Computed values

| Crystal | Symmetry | Case | Functional | Remark | Result | lab value |
|---|---|---|---|---|---|---|
| Sr4In2PN | Amm2 | +1% uniaxial strain along [100] | r²SCAN | doubtful: the average over energy may be far from the value at the Fermi level itself, and can even change the other way | electronic density of states near the Fermi level (within about 0.2 eV) 0.464 states/eV per atom | - |
| BiAl2Ni6Sb | Pmm2 | - | MACE-MPA-0 (machine-learned potential) | - | incompressibility 125 GPa | - |
| Ta2LiRbO6 | Fm-3m | at the lattice parameters of CsLiTa2O6 | GGA-PBEsol | - | average distance from each atom to its closest neighbor 2.177 Å; average distance from the Rb site to its 12 nearest neighbors 2.844 Å | - |
| Ta2LiKO6 | R3 | (0001) biaxial strain, ε = +1.5% | GGA-PBEsol | - | average volume per atom 12.6 A^3/atom | - |
| cubic BaZrO3 | Pm-3m | -1.2% biaxial strain in the (110) plane | GGA-PBE | - | calculated lowest direct band-gap energy E_dir 3.339 eV | unstrained BaZrO3 (cubic perovskite, Pm-3m): smallest direct gap = 4.89 eV (UV-visible transmittance) |
| Hf2TiVN4 | P4mm | - | optB88-vdW | doubtful: it includes the strain energy of another functional's geometry | formation energy -1.84 eV atom⁻¹ | - |
| PbAl2ZrO6 | Imm2 | - | MACE-MPA-0 (machine-learned potential) | without LO-TO splitting | highest-frequency Γ mode without LO–TO splitting 717 1/cm | - |
| wurtzite-stannite ZnCu2SiS4 | - | - | GGA-PBE | - | calculated energy gap 1.38 eV | optical gap = 3.25 eV (orthorhombic wurtz-stannite, optical band edge) |
| BiTiScLaO6 | Pm | at 6 GPa | RPBE | - | average volume per atom 14.2 A^3/atom | - |
| In4PAsSb2 | R3m | (0001) biaxial strain, ε = -0.5% | r²SCAN | doubtful | electronic density of states near the Fermi level (within about 0.2 eV) 0.029 states/eV per atom | - |
| CdMgO2 | P4/nmm | - | LDA | - | calculated lowest direct band-gap energy E_dir 1.365 eV | - |
| rock-salt ZrC | Fm-3m | +1.5% uniaxial strain along [001] | LDA | - | lowest zone-center optical phonon frequency (negative if imaginary) 405.0 1/cm | - |
| AgCo2Ni | P4/mmm | - | LDA (VWN) | - | total magnetic moment per atom 1.00 μ_B/atom | - |
| Ni3PdSi4 | Pm | [001] axis strained uniaxially by +2% | GGA-PBE | doubtful: the k-mesh, or the interpolation on it, may be too coarse | electronic density of states near the Fermi level (within about 0.2 eV) 0.311 states/eV per atom | - |
| Cu2PbGeS4 | I-4 | +2.4% biaxial strain in the (001) plane, other dimensions held | LDA | - | calculated lowest direct band-gap energy E_dir 0.924 eV | unstrained Cu2PbGeS4 (P31): smallest direct gap = 1.78 eV (powder, diffuse reflectance) |
| MgZn3O4 | P3m1 | - | GGA-PBEsol | - | average volume per atom 11.9 A^3/atom | - |